trigonal Ti₆MgCa₅O₁₈ (#143) | r²SCAN | theoretical density: 3.76 g/cc | signed distance to the hull of all other phases (positive above): 47 meV atom⁻¹ | atomization energy per atom: 6.41 eV/atom
orthorhombic PtIrMoNb (#25) | LDA | atomic volume: 14.9 Å3/atom
orthorhombic Tl₂IBr (#51) | r2SCAN+rVV10 | atomic volume: 35.6 Å3/atom
trigonal Mg₃Tl₂Cl₆ (#164) | r2SCAN+rVV10 | theoretical density: 4.31 g/cc | signed distance to the hull of all other phases (positive above): 59 meV atom⁻¹ | atomization energy per atom: 3.40 eV/atom | N(EF): 0.17 per eV per atom
orthorhombic K₂SiH₂F₄ (#44) | r2SCAN+rVV10 | magnetization M: 0.00 μB/atom
hexagonal GaMgCa (#189) | r²SCAN | atomic volume: 24.2 Å3/atom
SrSn5 (Immm) | r²SCAN | magnetization M: 0.00 μB/atom
ThNI (P4/nmm) | HSE | computed direct gap Eg^dir: 3.72 eV
2H-TaLiS₂ | r²SCAN | magnetization M: 0.00 μB/atom
beta-SbO2 (C2/c) | r2SCAN+D4 | E_f: -1.55 eV/atom [observed: Sb2O4 (phase not stated): formation enthalpy -907.5 kJ/mol, or -1.568 eV/atom (298 K)]
ScHfN2 (R-3m), anion: N | r²SCAN | energy change on hydrolysis to give NH₃: -1.69 eV per H₂O
tetragonal Al₂ZnHf (#123) | GGA-PBEsol | intrinsic resistivity at 300 K: 6.4 uOhm cm
trigonal AgTe₂ (#164) | r2SCAN+rVV10 | spectrally averaged (700–1350 nm) volume-normalised absorption of a small nanosphere in water: 2.0 μm² per μm³ | spectrally averaged (400–700 nm) volume-normalised absorption of a small nanosphere in water: 12.1 μm² per μm³
MoP (I41md) | linear response in PBEsol | EPC constant λ: 0.53
Li2MgPdO3 (Pmmn) | r²SCAN | E_f: -1.88 eV/atom
tetragonal BiBaCs (#129) | HSE | computed direct gap Eg^dir: 1.16 eV
orthorhombic Au₃Ba₂Na (#65) | r²SCAN | magnetization M: 0.00 μB/atom
Ti2Sn (P63/mmc) | r²SCAN | atomic volume: 18.2 Å3/atom [observed: volume 17.81 Å³/atom (diffraction)]
rhombohedral TiGeO₃ (#148) | an independent-particle absorption spectrum (r2SCAN, shifted to HSE06's gap) | Δn(589 nm): 0.217 | refractive index n (λ = 589 nm): 2.42 | computed optical absorption edge minus bandgap: 0.48 eV
irarsite (IrAsS) (#198), temperature: 300 | r²SCAN | maximum directional lattice thermal conductivity at 300 K from the Boltzmann transport equation with r2SCAN: 35.60 W/m·K | smallest principal value of the lattice thermal conductivity tensor at 300 K from the Boltzmann transport equation with r²SCAN: 35.60 W/m·K | ratio of maximum to minimum directional lattice thermal conductivity at 300 K from the Boltzmann transport equation with the r2SCAN functional: 1.00 | lattice contribution to the thermal conductivity at 300 K (directional average, single isotope per element, r2SCAN + BTE): 35.95 W/m·K | average frequency-normalised phonon linewidth at 300 K (Boltzmann transport, r2SCAN): 0.2 % | ratio of coherence conductivity κc to total lattice thermal conductivity κL at 300 K (BTE with the r2SCAN functional): 0.0 %
Na4B2O5 (C2/c) | r²SCAN | theoretical density: 2.61 g/cc | signed distance to the hull of all other phases (positive above): -14 meV atom⁻¹ | atomization energy per atom: 5.07 eV/atom
BaAl4O7 (C2/c) | r²SCAN | E_f: -3.31 eV/atom
trigonal Th₂SiH₃ (#164) | r²SCAN | E_f: -0.59 eV/atom
rhombohedral MnLiP (#166) | r²SCAN | E_f: -0.74 eV/atom
cubic PbMgLi₂ (#225) | isotropic Eliashberg theory in r2SCAN | superconducting transition temperature from isotropic Eliashberg theory: 0.3 K
chalcopyrite CuAlS2 (I-42d) | GGA-PBEsol | atomic volume: 18.1 Å3/atom [observed: volume 18.57 Å³/atom (diffraction)]
orthorhombic Ge₂Se₃Cl₂ (#44) | HSE | computed energy band gap: 1.96 eV
delta-zinc chloride | r2SCAN+rVV10 | atomic volume: 24.2 Å3/atom [observed: ZnCl2 (P21/c): volume 25.10 Å³/atom (diffraction)]
rhombohedral AuPd₃SrK (#160) | r²SCAN | r2SCAN resistivity of a square wire of width 8 nm at 300 K: 49.4 uOhm cm
rhombohedral Zr₂CCl₂ (#166) | r2SCAN+rVV10 | E_f: -1.79 eV/atom
rhombohedral MoMnN₂ (#160) | r²SCAN | hole effective mass in the heaviest direction: 1.45 m_e | vertical energy spacing from the valence band edge to the next band below: 0.53 eV | smallest splitting between the lowest and next conduction bands near the conduction band minimum: 0.12 eV | minimum splitting between the top two valence bands near the VBM: 0.44 eV
orthorhombic Ba₂OI₂ (#72) | HSE | computed energy band gap: 4.13 eV